{"formula": "MoRu", "sg": "No. 187", "case": "+2% uniaxial strain along [11-20]", "xc": "PBEsol", "DOS within ~0.2 eV of E_F [states/eV per atom]": 0.932, "⟨v_F⟩ [10⁵ m/s]": 4.909, "E_strained − E_unstrained [meV per atom]": 4.929, "applied uniaxial stress (σ > 0 for tension) [GPa]": 5.334}
{"formula": "NbMoCSi", "sg": "No. 160", "case": "-2.4% biaxial strain in the (11-20) plane", "xc": "LDA", "DOS within ~0.2 eV of E_F [states/eV per atom]": 0.788, "⟨v_F⟩ [10⁵ m/s]": 3.622}
{"formula": "TiMo3Al2C2", "sg": "No. 156", "xc": "LDA", "remark": "doubtful: the k-mesh, or the interpolation on it, may be too coarse", "DOS within ~0.2 eV of E_F [states/eV per atom]": 0.367}
{"formula": "MnIrGa2", "sg": "No. 123", "xc": "MS2", "DOS within ~0.2 eV of E_F [states/eV per atom]": 0.359, "⟨v_F⟩ [10⁵ m/s]": 5.989, "DOS spin polarization near E_F [%]": -16.31, "maximum spin magnetic moment on a single atom [μB]": 2.524}
{"formula": "Ti2InN", "sg": "No. 194", "case": "at 12 GPa", "xc": "PW91", "DOS within ~0.2 eV of E_F [states/eV per atom]": 0.463}
{"formula": "CuIn2SnO6", "sg": "No. 187", "xc": "PBEsol", "DOS within ~0.2 eV of E_F [states/eV per atom]": 0.254, "DOS spin polarization near E_F [%]": 65.35, "maximum spin magnetic moment on a single atom [μB]": 0.537}
{"formula": "Hf2Ta2NbC5", "sg": "R-3m", "case": "+2% biaxial strain in the (0001) plane", "xc": "optB88-vdW", "DOS within ~0.2 eV of E_F [states/eV per atom]": 0.262}
{"formula": "SnCd2SeTe2", "sg": "No. 164", "case": "on the lattice of SnGe2SeTe2", "xc": "r2SCAN", "DOS within ~0.2 eV of E_F [states/eV per atom]": 0.147}
{"formula": "NiTe", "case": "sheet", "xc": "RPBE", "DOS within ~0.2 eV of E_F [states/eV per atom]": 0.924}
{"formula": "cubic chromium nitride", "observed": "ordered moment = 2.4 μB (for Cr, in the orthorhombic phase below the Néel point, by neutron diffraction)", "xc": "PBE+D2", "remark": "not the ground state", "DOS within ~0.2 eV of E_F [states/eV per atom]": 1.212, "⟨v_F⟩ [10⁵ m/s]": 2.172, "DOS spin polarization near E_F [%]": 70.12, "maximum spin magnetic moment on a single atom [μB]": 2.059}
{"formula": "ZrTaGe2", "sg": "No. 25", "case": "-1.6% uniaxial strain along [010]", "xc": "WC", "DOS within ~0.2 eV of E_F [states/eV per atom]": 0.534}
{"formula": "PtAgSnSb", "sg": "No. 31", "xc": "AM05", "DOS within ~0.2 eV of E_F [states/eV per atom]": 0.483}
{"formula": "ZrTa3C4", "sg": "No. 166", "xc": "vdW-DF", "DOS within ~0.2 eV of E_F [states/eV per atom]": 0.298}
{"formula": "ordered Hf0.5Zr0.5N", "sg": "No. 123", "xc": "BLYP", "DOS within ~0.2 eV of E_F [states/eV per atom]": 0.335, "⟨v_F⟩ [10⁵ m/s]": 9.543}
{"formula": "1T-titanium diselenide", "observed": "C11 = 120 GPa (trigonal, single crystal, inelastic neutron scattering), C12 = 42 GPa (trigonal, single crystal, inelastic neutron scattering)", "xc": "PBE+D3(BJ)", "DOS within ~0.2 eV of E_F [states/eV per atom]": 0.316, "⟨v_F⟩ [10⁵ m/s]": 4.182, "Hill-averaged shear modulus G_H [GPa]": 31.79, "aggregate Young's modulus Y (VRH) [GPa]": 77.15, "stiffness matrix element C11 [GPa]": 118.1, "stiffness matrix element C12 [GPa]": 25.97}
{"formula": "Ta2Nb2CN3", "sg": "P4/mmm", "case": "at 8 GPa", "xc": "PBEsol", "DOS within ~0.2 eV of E_F [states/eV per atom]": 0.449}